First-principles data

Within r2SCAN+rVV10, Ce3TiBi5 in P63/mcm (remark: the magnetic order is undecided) is found to have a largest site-resolved magnetic moment of 1.01 μB, a magnetisation μ$_{0M}$ of 0.14 T, an absolute spin polarisation at the Fermi level of 42 % and a lowest energy among non-FM spin configurations, referenced to FM of 1 meV per magnetic atom.
Eu$_{3}$HF$_{5}$ in Imm2 was studied in r²SCAN, where its largest site-resolved magnetic moment equals 6.75 μB, its magnetisation μ$_{0M}$ equals 1.69 T and its lowest energy among non-FM spin configurations, referenced to FM equals 1 meV per magnetic atom.
Within PBE, FeCrVO7 in Pm is found to have a largest site-resolved magnetic moment of 3.34 μB, a magnetisation μ$_{0M}$ of 0.00 T and a lowest energy among non-FM spin configurations, referenced to FM of -36 meV per magnetic atom.
Within PBE, Ba2CuTaO6 in Fm-3m is found to have a largest site-resolved magnetic moment of 0.78 μB, a magnetisation μ$_{0M}$ of 0.00 T and a lowest energy among non-FM spin configurations, referenced to FM of -133 meV per magnetic atom.
Within r2SCAN+rVV10, CrO3 in P-1 is found to have a largest site-resolved magnetic moment of 0.73 μB, a magnetisation μ$_{0M}$ of 0.00 T and a lowest energy among non-FM spin configurations, referenced to FM of -20.2 meV per magnetic atom.
Within PBE, Fe9Rh3Si4 in P-43m is found to have a largest site-resolved magnetic moment of 2.72 μB, a magnetisation μ$_{0M}$ of 1.16 T, an absolute spin polarisation at the Fermi level of 39 % and a lowest energy among non-FM spin configurations, referenced to FM of 133 meV per magnetic atom.
Rb$_{2}$OsTaO$_{6}$ in Imma was studied in r2SCAN+rVV10, where its largest site-resolved magnetic moment equals 1.27 μB, its magnetisation μ$_{0M}$ equals 0.00 T and its lowest energy among non-FM spin configurations, referenced to FM equals -77 meV per magnetic atom.
Within r2SCAN+U, MgMn4O8 in P-1 is found to have a largest site-resolved magnetic moment of 3.30 μB, a magnetisation μ$_{0M}$ of 0.00 T and a lowest energy among non-FM spin configurations, referenced to FM of -22 meV per magnetic atom.
LiCo$_{3}$O$_{6}$ in C2/m was studied in r2SCAN+U, where its largest site-resolved magnetic moment equals 1.04 μB, its magnetisation μ$_{0M}$ equals 0.00 T and its lowest energy among non-FM spin configurations, referenced to FM equals -19 meV per magnetic atom.
Within HSE06, Mg$_{3}$VO$_{4}$ in Cmmm is found to have a largest site-resolved magnetic moment of 2.20 μB, a magnetisation μ$_{0M}$ of 0.00 T and a lowest energy among non-FM spin configurations, referenced to FM of -145 meV per magnetic atom.
CsNi$_{3}$Se$_{2}$S$_{2}$ in P-3m1 was studied in PBE, where its largest site-resolved magnetic moment equals 0.16 μB, its magnetisation μ$_{0M}$ equals 0.04 T, its absolute spin polarisation at the Fermi level equals 57 % and its lowest energy among non-FM spin configurations, referenced to FM equals 0.0 meV per magnetic atom.
Within r2SCAN+U, Li2CoO3 in C2/m is found to have a largest site-resolved magnetic moment of 3.22 μB and a magnetisation μ$_{0M}$ of 1.14 T.
Li$_{3}$FeSb$_{2}$ in I-42d was studied in r²SCAN, where its largest site-resolved magnetic moment equals 3.38 μB, its magnetisation μ$_{0M}$ equals 0.00 T and its lowest energy among non-FM spin configurations, referenced to FM equals -368 meV per magnetic atom.
Within r2SCAN+U, La$_{2}$CoTcO$_{6}$ in P2$_{1}$/c is found to have a largest site-resolved magnetic moment of 2.59 μB, a magnetisation μ$_{0M}$ of 0.00 T and a lowest energy among non-FM spin configurations, referenced to FM of -25 meV per magnetic atom.
Within r²SCAN, Co$_{2}$BeSi in Fm-3m is found to have a largest site-resolved magnetic moment of 0.39 μB, a magnetisation μ$_{0M}$ of 0.00 T, an absolute spin polarisation at the Fermi level of 0.0 % and a lowest energy among non-FM spin configurations, referenced to FM of -10 meV per magnetic atom.
perovskite-type LaRh$_{3}$B was studied in r²SCAN, where its largest site-resolved magnetic moment equals 0.20 μB, its magnetisation μ$_{0M}$ equals 0.08 T, its absolute spin polarisation at the Fermi level equals 30 % and its lowest energy among non-FM spin configurations, referenced to FM equals 2 meV per magnetic atom.
Within r2SCAN+rVV10, Rb$_{3}$U$_{2}$Cl$_{9}$ in R-3c is found to have a largest site-resolved magnetic moment of 2.60 μB, a magnetisation μ$_{0M}$ of 0.00 T and a lowest energy among non-FM spin configurations, referenced to FM of -2 meV per magnetic atom.
Within r²SCAN, ScAlB in P-3m1 is found to have a largest site-resolved magnetic moment of 0.13 μB, a magnetisation μ$_{0M}$ of 0.09 T, an absolute spin polarisation at the Fermi level of 3 % and a lowest energy among non-FM spin configurations, referenced to FM of 5 meV per magnetic atom.
Within r²SCAN, K2LiFe3Se4 in C2/c is found to have a largest site-resolved magnetic moment of 3.24 μB, a magnetisation μ$_{0M}$ of 0.00 T and a lowest energy among non-FM spin configurations, referenced to FM of -42 meV per magnetic atom.
Experiment gives FeO (Fm-3m) an ordered moment of 4.03 μB (for Fe, for the composition Fe₀.₉₉O, at 8 K, by neutron diffraction, on a powder). Within r2SCAN+U, iron(II) oxide (FeO) in P-4m2 is found to have a largest site-resolved magnetic moment of 3.45 μB, a magnetisation μ$_{0M}$ of 0.00 T and a lowest energy among non-FM spin configurations, referenced to FM of -81 meV per magnetic atom.
FeIr in Pm-3m was studied in r²SCAN, where its largest site-resolved magnetic moment equals 3.35 μB, its magnetisation μ$_{0M}$ equals 0.00 T, its absolute spin polarisation at the Fermi level equals 0.0 % and its lowest energy among non-FM spin configurations, referenced to FM equals -138 meV per magnetic atom.
When GdPt (Pnma) is measured, the net moment is 3.35 μB/atom (at 4.2 K, from the spontaneous magnetisation). GdPt in Pnma was studied in PBE, where its largest site-resolved magnetic moment equals 6.96 μB, its magnetisation μ$_{0M}$ equals 0.00 T, its absolute spin polarisation at the Fermi level equals 0.0 % and its lowest energy among non-FM spin configurations, referenced to FM equals -1 meV per magnetic atom.
Within r²SCAN, TiNb$_{3}$ in Fm-3m is found to have a largest site-resolved magnetic moment of 0.69 μB, a magnetisation μ$_{0M}$ of 0.22 T and an absolute spin polarisation at the Fermi level of 2 %.
TlCrSe$_{2}$ in R3m was studied in r²SCAN, where its largest site-resolved magnetic moment equals 2.98 μB, its magnetisation μ$_{0M}$ equals 0.37 T, its absolute spin polarisation at the Fermi level equals 77 % and its lowest energy among non-FM spin configurations, referenced to FM equals 2 meV per magnetic atom.
Within r2SCAN+U, V$_{3}$O$_{4}$ in Cmmm (remark: the magnetic order is undecided) is found to have a largest site-resolved magnetic moment of 1.86 μB, a magnetisation μ$_{0M}$ of 0.00 T, an absolute spin polarisation at the Fermi level of 0.0 % and a lowest energy among non-FM spin configurations, referenced to FM of -135 meV per magnetic atom.
Within r2SCAN+U, Na5Fe4O9 in C2/m is found to have a largest site-resolved magnetic moment of 3.98 μB, a magnetisation μ$_{0M}$ of 0.06 T, an absolute spin polarisation at the Fermi level of 100 % and a lowest energy among non-FM spin configurations, referenced to FM of -26.3 meV per magnetic atom.
As measured, BaMn2As2 (I4/mmm) has an ordered moment of 3.88 μB (tetragonal ThCr2Si2-type, for Mn, 10 K, neutron powder diffraction). Within HSE06, barium manganese arsenide (BaMn$_{2}$As$_{2}$) in I4/mmm is found to have a largest site-resolved magnetic moment of 4.24 μB and a magnetisation μ$_{0M}$ of 0.00 T.
LaYNiO$_{4}$ in Cmc2$_{1}$ was studied in r²SCAN, where its largest site-resolved magnetic moment equals 1.52 μB, its magnetisation μ$_{0M}$ equals 0.00 T and its lowest energy among non-FM spin configurations, referenced to FM equals -163 meV per magnetic atom.
Within r²SCAN, AgNiF3 in Cmcm is found to have a largest site-resolved magnetic moment of 1.70 μB, a magnetisation μ$_{0M}$ of 0.00 T and a lowest energy among non-FM spin configurations, referenced to FM of -21 meV per magnetic atom.
Within r²SCAN, Ce2Co15Al2 in R-3m is found to have a largest site-resolved magnetic moment of 1.83 μB, a magnetisation μ$_{0M}$ of 1.02 T and an absolute spin polarisation at the Fermi level of 52 %.
When FePt3 (Pm-3m) is measured, the ordered moment is 3.3 μB (Cu3Au type, for Fe, atomically ordered, neutron diffraction). Within r²SCAN, isoferroplatinum (FePt$_{3}$) is found to have a largest site-resolved magnetic moment of 3.60 μB and an absolute spin polarisation at the Fermi level of 0.0 %.
Within r2SCAN+U+rVV10, CuTiCl$_{6}$ in P-42$_{1}$m (remark: the magnetic order is undecided) is found to have a largest site-resolved magnetic moment of 0.56 μB, a magnetisation μ$_{0M}$ of 0.05 T, an absolute spin polarisation at the Fermi level of 100 % and a lowest energy among non-FM spin configurations, referenced to FM of 0.0 meV per magnetic atom.